Ni$_{2}$In$_{3}$ [P$\bar{3}$m1, no. 164], at p = 8 GPa by PET-OMAD-S (machine-learned potential) → volume 16.3 Å³ per atom [experiment: Ni2In3 (P-3m1) at ambient pressure: volume 17.65 Å³/atom (diffraction)]
SnS, sheet by PW91 → mean electron effective mass 0.25 electron masses
PtNi$_{3}$Ge$_{2}$Si$_{2}$ [Pm, no. 6], under uniaxial strain of -0.5% in the [010] direction by PBEsol → density of states within about 0.4 eV of the Fermi level 0.303 states/eV per atom, energy relative to the unstrained cell 0.085 meV/atom, uniaxial stress, positive in tension -0.597 GPa
Bi$_{2}$FeAlO$_{6}$ [R3, no. 146], shear strain of +4.5% between the [1$\bar{1}$00] and [0001] directions by MACE-MPA-0+D3(BJ) (machine-learned potential) → energy relative to the unstrained cell 3.678 meV/atom, shear stress 2.141 GPa
NbW$_{3}$Se$_{8}$ [Pmm2, no. 25] by LAK → density of states within about 0.4 eV of the Fermi level 0.229 states/eV per atom
CdZn$_{3}$Te$_{4}$ [P$\bar{4}$3m, no. 215] by TPSS (remark: doubtful: it includes the strain energy of another functional's geometry) → formation energy -0.39 eV per atom
Li2ScTaRh4 [R-3m] by PET-OMat-S (machine-learned potential) → volume 14.6 Å³ per atom
In2Al2P3Sb [Pm] by LDA → volume 24.3 Å³ per atom